Computed values

BaLa2O4 (space group Cmcm), -0.75% [100] uniaxial strain
functional: PET-MAD-S 1.6 (machine-learned potential)
volume: 18.2 Å³ per atom

Ag6Si2O7 (space group P2/c), +3% [010] uniaxial strain
functional: PBEsol
calculated band gap: 0.24 eV

Cu6In2BiSb (space group P-6m2)
functional: PBEsol
energy of formation: 0.18 eV per atom

La2SnBr2 (space group R-3m), under biaxial strain of +2% in the (0001) plane
functional: HSE06+D3
lattice constant a: 4.639 Å
lattice constant c: 29.82 Å
density: 4.987 g/cm³
mean distance to the nearest neighbour: 3.148 Å
shortest distance from La to its first shell of neighbours: 3.130 Å
longest distance from La to its first shell of neighbours: 3.222 Å

InGa4P2As3 (space group Imm2), -4.5% biaxial strain in (001), no Poisson relaxation
functional: r2SCAN
hole mass (harmonic mean over directions): 0.198 m_e
energy relative to the unstrained cell: 55.16 meV/atom
mean in-plane stress, positive in tension: -9.401 GPa

Hg2MgZnSe4 (space group Fmm2)
functional: PET-MAD-S 1.6 (machine-learned potential)
energy relative to the I-4 order: 3.299 meV/atom

Sn4AlC2Se (space group P-6m2)
functional: PBEsol
energy of formation: 0.60 eV per atom

CoNiCu3Al5 (space group P4mm)
functional: r2SCAN
net moment: 0.07 μB per atom

Zr3PdNi3P4 (space group Pm)
functional: SOGGA
volume: 14.7 Å³ per atom

2H beta-GaSe, +2% [11-20] uniaxial strain
functional: r2SCAN+D3(BJ)
calculated band gap: 1.26 eV
measured: unstrained GaSe (P63/mmc): band gap 2.0 eV

SnZn4Se5 (space group I4/mmm), at 10 GPa
functional: OFR2
density of states within about 0.2 eV of the Fermi level: 0.193 states/eV per atom

Hf2Sn3S4Se6 (space group P3m1)
functional: rev-vdW-DF2
mean electron mass: 0.49 electron masses

Pd4AuIn (space group C2/m)
functional: PBEsol
energy of formation: -0.32 eV per atom

NbGe (space group Immm), -0.75% [100] uniaxial strain
functional: r2SCAN
density of states within about 0.2 eV of the Fermi level: 0.267 states/eV per atom
mean Fermi velocity: 3.503 10⁵ m/s
energy relative to the unstrained cell: 0.538 meV/atom
uniaxial stress, positive in tension: -1.139 GPa

Sc4NiIn3 (space group P4/mmm), spins alternating (110) planes
functional: r2SCAN
density of states within about 0.4 eV of the Fermi level: 0.684 states/eV per atom
largest spin moment on one atom: 0.000 μB
energy relative to the ferromagnetic start: 91.16 meV per Ni atom

SrFeN2 (space group Cmce), +2.25% biaxial strain in the (100) plane
functional: mBEEF
density of states within about 0.4 eV of the Fermi level: 0.589 states/eV per atom

LaCuOSe (space group P4/nmm)
functional: PBEsol
static permittivity: 20.4

MgCdZnSe3 (space group Imm2)
functional: PBEsol
hole mass (harmonic mean over directions): 0.297 m_e
shear modulus (Hill average): 18.10 GPa
Young's modulus (Hill average): 48.91 GPa
Poisson's ratio (Hill average): 0.351
longitudinal speed of sound in a polycrystal: 4.070 km/s

Mg3ZnSTeSe2 (space group Amm2)
functional: PBEsol
lowest optical phonon at the zone centre (negative if imaginary): 40.07 cm⁻¹

CoOF (space group P41212), +−+− spin arrangement
functional: r2SCAN
density of states within about 0.4 eV of the Fermi level: 0.341 states/eV per atom
largest spin moment on one atom: 1.973 μB
energy relative to the parallel start: -55.15 meV per Co atom

NaO2Cl (space group C2/c)
functional: AM05
mean electron mass: 1.17 electron masses

CoPd5 (space group Cmmm)
functional: PBEsol
volume: 14.0 Å³ per atom

Ge3Si3C2 (space group Pmm2), -3.6% uniaxial strain along [001]
functional: GFN1-xTB (tight binding)
volume: 16.9 Å³ per atom

Co2CuSn4 (space group C2/m)
functional: PBEsol
density of states within about 0.2 eV of the Fermi level: 0.713 states/eV per atom

PtZn2Ag2 (space group Cm)
functional: PBEsol
remark: doubtful: it relaxed to a cell whose proportions differ from the given one's by over 8%
density of states within about 0.2 eV of the Fermi level: 0.233 states/eV per atom

Cr2Pt9Cu (space group I4/mmm), I4/mmm order with 56% unlike pairs
functional: PBEsol
volume: 14.3 Å³ per atom

Ag2CdGeSeTe3 (space group Cm), ordered, space group Cm, 50% unlike pairs
functional: r2SCAN
lattice constant a: 8.786 Å
lattice constant b: 8.898 Å
lattice constant c: 7.621 Å
density: 5.838 g/cm³
mean distance to the nearest neighbour: 2.586 Å

RbCuSi2 (space group P42/mmc)
functional: r2SCAN
calculated smallest direct gap: 0.590 eV

MgCeNi2P2 (space group P-3m1)
functional: r2SCAN+rVV10
density of states within about 0.2 eV of the Fermi level: 0.463 states/eV per atom

RbHg2AlTe4 (space group I222)
functional: HSE06
energy of formation: -0.58 eV per atom

SrPtMnGe2 (space group I-4m2)
functional: vdW-DF
net moment: 0.62 μB per atom

W2IrRh3Al2 (space group Cmcm)
functional: AM05
remark: doubtful: it includes the strain energy of another functional's geometry
energy relative to the I4mm order: -0.750 meV/atom